Computed values

When cubic SrTiO3 (space group Pm-3m) (started as Pmmm) is calculated with DFT (LDA), the calculated smallest direct gap is 2.135 eV. When it is measured, the smallest direct gap is 3.77 eV (cubic perovskite, single crystal, 300 K, spectroscopic ellipsometry).
When Ge1 Si3 (space group P-4m2, #115) is calculated with B3LYP, the calculated band-gap energy is 1.67 eV.